Calculated properties

formula, space group, observed, method, remark, highest Γ-point phonon frequency [cm⁻¹]
tetragonal CuCaO2, P4/mmm, "CuCaO2 (infinite-layer, P4/mmm): highest zone-centre phonon 573 cm⁻¹ (film, 300 K, infrared reflectivity)", HSE06, without LO-TO splitting, 596
stannite CdCu2GeS4, -, "CdCu2GeS4 (Pmn21): highest zone-centre phonon 388 cm⁻¹ (powder, 295 K, micro-Raman)", PET-OMAD-S (machine-learned potential), without LO-TO splitting, 366